Compound; Space group; System; Theory; Remark; Result; observed
macedonite (PbTiO3); -; biaxial ε_∥ = +0.8%, (001) plane; PW91+SOC; doubtful: it relaxed to a cell whose proportions differ from the given one's by over 8%; calculated energy band gap 1.86 eV; -
B1 ScAs; -; +2% biaxial (001) strain at constant perpendicular cell length; DFT (PBEsol); -; calculated energy band gap 0.00 eV; unstrained ScAs (Fm-3m): band gap = 0 eV (metallic, no gap)
BaSb2O6; P-31m; on the lattice of SrSb2O6; DFT (LDA); doubtful; hole conductivity effective mass (directional harmonic mean) 1.803 m_0; -
hexagonal close-packed Ag; -; -; DFT (PBEsol); -; intrinsic resistivity at 300 K 2.0 micro-ohm cm; Ag (Fm-3m): resistivity = 1.6 μΩ cm (300 K)
LuCuS2; P3m1, no. 156; -; DFT (PBEsol); -; "C33 160.0 GPa; C44 27.90 GPa; Hill-averaged Poisson ratio 0.310; polycrystalline longitudinal sound velocity 4.588 km/s; speed of sound (shear waves, polycrystal) 2.409 km/s; Debye temperature (elastic) 301.8 K"; -
HfTaN2; P-6m2, no. 187; -; DFT (PBEsol); -; "theoretical density 14.79 g/cm³; mean nearest-neighbour distance 2.207 Å; unit-cell parameter a 3.017 Å; c-axis lattice parameter 5.519 Å; average distance from the Ta site to its 6 nearest neighbors 2.191 Å"; -
wurtzite CdSe; -; -; DFT (PBEsol); without LO-TO splitting; highest optical phonon frequency at Γ 184 1/cm; -
3R-CuAlO2; -; biaxial ε_∥ = +1%, (0001) plane; PET-OMAD-S (machine-learned potential); -; mean atomic volume 10.1 Å³/atom; unstrained CuAlO2 (R-3m): volume = 10.04 Å³/atom (diffraction)
CdCl2; R-3m, no. 166; under 6 GPa; HSE06@PBE; -; calculated lowest direct bandgap 5.045 eV; CdCl2 (R-3m) at ambient pressure: band gap = 6.4 eV (single crystal, near-normal-incidence reflectance)
cubic diamond (C); -; biaxial ε_∥ = +1%, (001) plane; GFN1-xTB (tight binding); -; "strain energy per atom 4.089 meV atom⁻¹; average of the two in-plane principal stresses (tension taken as positive) 11.61 GPa"; -
ScAl2N3; I-4m2; -; DFT (r2SCAN); -; "C33 260.8 GPa; C44 84.86 GPa; Hill-averaged Poisson ratio 0.319; polycrystalline longitudinal sound velocity 9.318 km/s; speed of sound (shear waves, polycrystal) 4.806 km/s; Debye temperature (elastic) 705.6 K"; -
TiRhAl2; P4/mmm, no. 123; keeping the TiAgAl2 lattice; PW91; -; "DOS within ~0.2 eV of E_F 0.866 states/eV per atom; mean Fermi velocity ⟨v_F⟩ 3.172 10⁵ m/s"; -
face-centered cubic Au; -; -; DFT (PBEsol); -; "unit-cell parameter a 4.082 Å; theoretical density 19.24 g/cm³; mean nearest-neighbour distance 2.886 Å; mean nearest-neighbour (NN) distance of gold for a coordination number of 12 2.886 Å"; a = 4.079 Å (fcc, 298 K, X-ray diffraction), density = 19.32 g/cm³ (ccp, 293 K)
ScP2; P6/mmm; -; r2SCAN+D3(BJ); -; "in-plane ρλ product 6.091 10⁻¹⁶ Ω m²; c-axis resistivity–mean free path product 15.75 10⁻¹⁶ Ω m²"; -
rocksalt TaC; -; under 5 GPa; DFT (LDA); -; mean atomic volume 10.7 Å³/atom; TaC (Fm-3m) at ambient pressure: volume = 11.04 Å³/atom (diffraction)
tetra-auricupride (AuCu); -; -; DFT (PBE); -; E_f -0.06 eV per atom; formation enthalpy = -18 kJ/mol (at 320 K, by liquid tin solution calorimetry)